Simulation summary

With DFT (LDA), we obtain for MgZnO2 (space group R-3m) (+1.6% uniaxial strain along [0001]) a V/N of 9.3 Å³/atom.
Calculations on β-Ga2O3 (space group C2/m) (-0.8% uniaxial strain along [100]) with PET-MAD-S 1.6 (machine-learned potential) yield a V/N of 10.5 Å³/atom. In experiments on unstrained Ga2O3 (C2/m), the volume is 10.44 Å³/atom (273 K, diffraction).
With DFT-r2SCAN, we obtain for barium dititanate (space group C2, #5) a V/N of 12.8 Å³/atom. Experimentally, it has a volume of 12.70 Å³/atom (293 K, diffraction).
With DFT-PBEsol, we obtain for YHf₂Al₆ (space group P6/mmm, #191) a V/N of 18.2 Å³/atom.
With BEEF-vdW, we obtain for TaNi₆Sn (space group P4/mmm, #123) a V/N of 12.9 Å³/atom.
Calculations on AgCd₂InS₄ (space group I4̄2m, #121) with DFT-r2SCAN yield a V/N of 25.0 Å³/atom.
Calculations on Mg₂CdHgTe₄ (space group P3m1, #156) (biaxially strained by -1% in the (0001) plane) with DFT-PBEsol yield a V/N of 33.5 Å³/atom.
Calculations on Mo₂RhNi (space group P4/mmm, #123) with DFT-r2SCAN yield a V/N of 13.7 Å³/atom.
With r²SCAN+rVV10, we obtain for Hf3MoSe5Te3 (space group P3m1) a V/N of 25.8 Å³/atom.
Calculations on Ni₃AgAu₂In₆ (space group R3̄, #148) (biaxially strained by +1.5% in the (0001) plane) with DFT-PBEsol yield a V/N of 19.7 Å³/atom.
Calculations on Ba2HgO2Cl2 (space group C2/m) with SCAN+rVV10 yield a V/N of 24.3 Å³/atom.
Calculations on Ga₃BP₄ (space group P4̄m2, #115) (biaxially strained by +0.75% in the (001) plane) with GFN1-xTB (tight binding) yield a V/N of 20.0 Å³/atom.
With DFT-HSE06, we obtain for In2TeSe (space group Ima2) a V/N of 30.9 Å³/atom.
With DFT-PBEsol, we obtain for In₃BSbAs₃ (space group R3m, #160) a V/N of 25.6 Å³/atom.
With DFT-HSE06, we obtain for Cs₂Hg₃Sn₂S₈ (space group P1̄, #2) a V/N of 32.1 Å³/atom.
With DFT-PBEsol, we obtain for AuInSb (space group R3̄m, #166) a V/N of 24.5 Å³/atom.